At the PBEsol level, CaScTcH₆ (space group No. 216) shows a PBEsol (∂P/∂T)_V at 300 K of 5.71 MPa/K.
At the r2SCAN level, K₆CdO₄ (space group No. 186) shows a calculated energy band gap of 2.16 eV.
At the r2SCAN level, BaTl₂In₂ (space group No. 139) shows a total magnetic moment per atom of 0.00 μB/atom.
At the r2SCAN level, Ti₃Au₂C₂ (space group No. 166) shows a volume of 13.4 Å^3/atom.
At the DD-r2SCANH with spin-orbit coupling level, Ag₃AuSe₂ (space group No. 67) shows a calculated energy band gap of 1.76 eV. As measured, Ag3AuSe2 (I4132) has a band gap of 0.9 eV (powder, diffuse reflectance).
At the HSE06 level, CaHfN₂ (space group No. 129) shows a volume of 15.7 Å^3/atom.
At the r2SCAN level, Sr₃O(O₂)₂ (space group No. 12) shows a volume of 14.9 Å^3/atom.
According to r2SCAN+rVV10, Ba3BiN (space group P63/mmc) has a calculated smallest direct band-gap energy Eg,dir of 1.06 eV.
According to HSE06, Ba2Sn (space group Fm-3m) has a total magnetic moment per atom of 0.00 μB/atom.
According to r2SCAN+rVV10, Cs₂TaO₃F (space group No. 1) has a total magnetic moment per atom of 0.00 μB/atom.
According to r2SCAN, of the electrons alone, at long wavelengths, Na₂LiAlF₆ (space group No. 225) has a Δn of 0.000 and an optical refractive index of 1.378.
At the r2SCAN level, LuPt2Si2 (space group I4/mmm) shows a density of 12.34 g/cc, a decomposition energy ΔEd (compound minus competing phases) of 62 meV per atom, an E_coh per atom of 6.02 eV atom⁻¹ and a D(EF) of 0.52 per eV per atom.
At the phonons alone in r2SCAN, at 300 K level, PtAu (space group No. 123) shows an electron λ_mfp (300 K, r2SCAN) of 18.5 nm.
According to r2SCAN+rVV10, averaged at 300 K, Tl₂SeBr₄Cl₂ (space group No. 139) has an average hole effective mass of 1.57 m_e.
At the r2SCAN with independent particles and r2SCAN's gap level, CsTaF₆ (space group No. 148) (gap: own, wavelength: 589, thickness: 500) shows an ion-clamped dielectric constant within the independent-particle approximation (IPA) of 2.38.
According to r2SCAN with independent particles and HSE06's gap, at long wavelengths, NaSr₄B₃N₆ (space group No. 229) (gap: HSE06, wavelength: 589, thickness: 500) has a long-wavelength refractive index (IPA) of 1.96 and a long-wavelength birefringence in the independent-particle approximation of 0.000.